DFT results

Task: estimate the PBE+D3(BJ) result for VPt2Se4Te2 (P-3m1) (+2% biaxial strain in the (0001) plane).
Answer: volume 21.9 Å³ per atom

Q: What does GGA-PBEsol give for CuZnH3 (Pm-3m) (at 6 GPa)?
A: The volume is 7.7 Å³ per atom.

Q: What does GGA-PBEsol give for TaTi4C5 (R-3m)?
A: The volume is 10.1 Å³ per atom.

Q: What does r2SCAN+rVV10 give for PbBeS2 (I4/mcm)?
A: The volume is 19.0 Å³ per atom.

Q: What does RPBE+U give for ZnSnN2 (R3m)?
A: The volume is 14.0 Å³ per atom.

Task: estimate the MACE-MPA-0+D3(BJ) (machine-learned potential) result for Al4PAs3 (Cm) (-1.5% biaxial strain in the (001) plane).
Answer: volume 21.9 Å³ per atom

Task: estimate the GGA-PBEsol result for ReRu3 (P63/mmc) (+2.25% biaxial strain in the (10-10) plane).
Answer: volume 14.0 Å³ per atom

Task: estimate the PET-OMat-S (machine-learned potential) result for InAl2N3 (Cmc21) (+2% biaxial strain in the (001) plane).
Answer: volume 12.5 Å³ per atom

Task: estimate the r2SCAN+D4 result for Cd3H4O5 (P-3m1).
Answer: volume 10.5 Å³ per atom

Task: estimate the GGA-PBE result for orthorhombic MnNiGe (Pnma) (+3.6% uniaxial strain along [010]).
Answer: volume 13.1 Å³ per atom

Q: What does GGA-PBEsol give for LaPtBi (P-6m2) (at 2 GPa)?
A: The volume is 25.2 Å³ per atom.

As measured, CdTe (F-43m) has a volume of 34.01 Å³/atom (diffraction).
Q: What does LDA give for wurtzite CdTe?
A: The volume is 33.6 Å³ per atom.

Task: estimate the GGA-PBEsol result for InGa5As6 (Cm).
Answer: volume 23.6 Å³ per atom

Q: What does PBE+U give for Rb2Fe2P2O9 (P-1)?
A: The volume is 18.4 Å³ per atom.

Q: What does GGA-PBEsol give for orthorhombic LaLuO3?
A: The volume is 14.4 Å³ per atom.

Task: estimate the PET-OMAD-S+D3(BJ) (machine-learned potential) result for GaAlN2 (P3m1) (P3m1 order with 33% unlike pairs).
Answer: volume 10.7 Å³ per atom